How well do first-principles methods describe C15 LaOs2 (Fd-3m)?

Lattice constant a. Calculations give 7.66 Å with DFT (PBEsol). In the lab it is 7.737 Å (C15).

Volume. Calculations give 19.38 Å³/atom with MACE-MPA-0 (machine-learned potential), 18.99 Å³/atom with r2SCAN+rVV10, 18.73 Å³/atom with PBEsol+U, 19.49 Å³/atom with PET-OMat-S (machine-learned potential), 18.78 Å³/atom with revTPSS, 18.73 Å³/atom with DFT (PBEsol), 19.2 Å³/atom with DFT (r2SCAN), 18.39 Å³/atom with DFT-LDA, 18.88 Å³/atom with HISS, 19.13 Å³/atom with PET-MAD-S 1.6 (machine-learned potential), 18.96 Å³/atom with hybrid DFT (HSE06) and 19.42 Å³/atom with DFT (PBE). Experiment gives 19.29 Å³/atom (diffraction).

Band gap. Calculations give 0.00 eV with DFT (PBE), 0.00 eV with PBEsol+U, 0.00 eV with DFT-LDA, 0.00 eV with WC, 0.00 eV with PBEsol+SOC, 0.00 eV with r2SCAN+rVV10, 0.00 eV with v2-sregTM, 0.00 eV with HISS, 0.00 eV with DFT (r2SCAN), 0.00 eV with revTPSS, 0.00 eV with DFT (PBEsol), 0.00 eV with LDA+SOC and 0.00 eV with hybrid DFT (HSE06). Experiment gives 0 eV (C15, a metal, no gap).